{"compound": "PtPdS2", "space_group": "#47", "system": "Pmmm order with 67% unlike pairs", "method": "HSEsol", "computed band gap [eV]": 0.95}
{"compound": "Sb3GaPAs3", "space_group": "#25", "system": "on the lattice of In3GaPAs3", "method": "DFT (r2SCAN)", "computed band gap [eV]": 0.00}
{"compound": "PdNi3", "space_group": "Fm-3m", "system": "at 3 GPa", "method": "DFT (PBE)", "computed band gap [eV]": 0.00}
{"compound": "Cu2CsBr3", "space_group": "#63", "measured": "optical gap 3.89 eV (powder, photoluminescence excitation peak at room temperature)", "method": "AM05", "computed band gap [eV]": 1.82}
{"compound": "TiHf3O8", "space_group": "#10", "system": "+1% biaxial strain in the (100) plane, other dimensions held", "method": "SCAN", "computed band gap [eV]": 2.67}
{"compound": "Hf4S7Se", "space_group": "#156", "method": "DFT-LDA", "computed band gap [eV]": 0.58}
{"compound": "HfTiI8", "space_group": "P2", "method": "hybrid DFT (HSE06)", "computed band gap [eV]": 1.85}
{"compound": "BSbO4", "space_group": "#141", "method": "DFT (PBE)", "computed band gap [eV]": 1.65}
{"compound": "GeTe", "space_group": "#194", "measured": "GeTe (amorphous): optical gap 0.7 eV (298 K, Tauc gap)", "method": "HSE06@PBE", "computed band gap [eV]": 0.55}
{"compound": "Ta2O5", "space_group": "Cmmm", "measured": "Ta2O5 (orthorhombic): band gap 4.1 eV", "method": "mBJ", "computed band gap [eV]": 3.57}
{"compound": "Al2GaSc3N6", "space_group": "#8", "method": "DFT (PBE)", "computed band gap [eV]": 2.61}
{"compound": "Hf3CN2", "space_group": "#12", "method": "optB88-vdW", "computed band gap [eV]": 0.00}
{"compound": "W2SSe3", "system": "nanosheet, +0.8% uniaxial strain in its plane, at right angles to a shortest lattice vector", "method": "DFT (PBEsol)", "computed band gap [eV]": 1.67}
{"compound": "Fe7CoNi6", "space_group": "P4/mmm", "method": "LDA (VWN)", "computed band gap [eV]": 0.00}
{"compound": "Zr2Se3S", "space_group": "Cm", "method": "HSE06@PBE", "computed band gap [eV]": 0.90}
{"compound": "SnO2", "space_group": "#137", "measured": "SnO2 (phase not stated): band gap 3.6 eV (macroscopic bulk)", "method": "GW (G0W0@PBE)", "computed band gap [eV]": 1.79}